Simulation summary

Zn2SrGe2 (I4/mmm)
functional: PBEsol
remark: without LO-TO splitting
highest optical phonon frequency at Γ: 230 1/cm

RbBr (Fm-3m), on the lattice of RbI
functional: GW (G0W0@PBE)
theoretical VBM–CBM gap: 6.7 eV
measured: unstrained RbBr (rocksalt, Fm-3m): band gap 7.4 eV

ScIn2N3 (P-3m1)
functional: MACE-MPA-0 (machine-learned potential)
volume per atom: 13 Å^3/atom

ZnO (F-43m)
functional: PET-OMAD-S (machine-learned potential)
K0: 143 GPa
measured: ZnO (hexagonal, P63mc): bulk modulus 143 GPa (293 K, polycrystal average from single-crystal data)

zinc-blende ZnS, at 3 GPa
functional: WC
volume per atom: 19 Å^3/atom
measured: ZnS (F-43m) at ambient pressure: volume 19.09 Å³/atom (diffraction)

TlNaS2 (R-3m)
functional: r2SCAN0
theoretical smallest direct gap: 2.596 eV

PtMo (Pmma), +2.25% biaxial strain in the (010) plane
functional: MEAM (force field)
E(ε) − E(0): 20.50 meV/atom
avg. in-plane stress (+ = tension): 8.867 GPa

NiAs-type SnPt, -3.6% biaxial strain in the (0001) plane, other dimensions held
functional: CHGNet 0.3.0 (machine-learned potential)
remark: doubtful: it relaxed to a cell whose proportions differ from the given one's by over 8%
E(ε) − E(0): 46.40 meV/atom
avg. in-plane stress (+ = tension): -11.03 GPa